{"compound": "Cd2S2Te3Zn3", "space_group": "No. 8", "method": "r2SCAN meta-GGA", "V/N [Å3/atom]": 27.1}
{"compound": "Tl2AsF5", "space_group": "I4mm", "method": "PET-MAD-S 1.6 (machine-learned potential)", "V/N [Å3/atom]": 19.0}
{"compound": "2H-CuAlO2", "space_group": "P63/mmc", "system": "-1.5% uniaxial strain along [1-100]", "method": "PET-OMAD-S (machine-learned potential)", "V/N [Å3/atom]": 9.8, "measured": "unstrained CuAlO2 (P63/mmc): volume 9.99 Å³/atom (diffraction)"}
{"compound": "Ag2CuPSe4", "space_group": "No. 82", "method": "HSE06 hybrid DFT", "V/N [Å3/atom]": 23.6}
{"compound": "HfZr2Ti3Nb3Ga3", "space_group": "Cmm2", "method": "BEEF-vdW", "V/N [Å3/atom]": 18.3}
{"compound": "stannite CuInS4Zn2", "space_group": "No. 121", "method": "DFT (PBEsol)", "V/N [Å3/atom]": 20.0}
{"compound": "AuCu4Hf", "space_group": "No. 216", "method": "MS-B86bl", "V/N [Å3/atom]": 13.5}
{"compound": "Ge2MgO5Zn2", "space_group": "No. 160", "method": "HSE06 hybrid DFT", "V/N [Å3/atom]": 14.0}
{"compound": "CuGaHg2Te4", "space_group": "No. 82", "method": "r2SCAN meta-GGA", "V/N [Å3/atom]": 31.1}
{"compound": "SrIrZn2", "space_group": "R3m", "method": "r2SCAN meta-GGA", "V/N [Å3/atom]": 22.1}
{"compound": "BiF6HgRb", "space_group": "No. 149", "method": "PET-MAD-S 1.6 (machine-learned potential)", "V/N [Å3/atom]": 21.3}
{"compound": "CuInSn", "space_group": "R-3m", "method": "PET-OMat-S (machine-learned potential)", "V/N [Å3/atom]": 22.2}